Calculated properties

pentatungsten trisilicide (W5Si3) (No. 15), Re-on-W substitution (6-fold site), substituted fraction x = 1/20; mBEEF; DOS within ~0.4 eV of E_F: 0.604 states/eV per atom
CuIn3 (No. 11), (010) face, thickness t = 3.9 Å; BEEF-vdW (remark: doubtful: it includes the strain energy of another functional's geometry); surface energy: 0.57 J/m2
Mg2Rh5B2Ge (No. 127), Zn-on-Mg substitution, 12.5% Zn substitution; PBEsol; DOS within ~0.4 eV of E_F: 0.227 states/eV per atom
eulytine (bismuth orthosilicate); evGW0@r²SCAN; computed largest energy gap near the Fermi level: 5.958 eV; computed gap between the highest occupied and lowest unoccupied levels: 5.958 eV; vs lab value: optical gap 4.35 eV (single crystal, transmission cut-off wavelength)
NbPt2 (I4/mmm), (110) surface, 11.9 Å film; r2SCAN; DOS within ~0.2 eV of E_F: 0.504 states/eV per atom
Ba3As2S8 (No. 164); sX-LDA; computed E_gap: 1.86 eV
cubic calcium fluoride; PET-OMAD-S (machine-learned potential); volume per atom: 13.3 Å³ per atom; vs lab value: volume 13.59 Å³/atom (298 K, diffraction)
CaLa2Cu4Si4 (No. 71), neutral La-on-Cu antisite (4-fold site), 33-atom cell, chemical potentials of the pure elements; r²SCAN+SOC (remark: doubtful: it includes the strain energy of another functional's geometry); formation enthalpy: 2.56 eV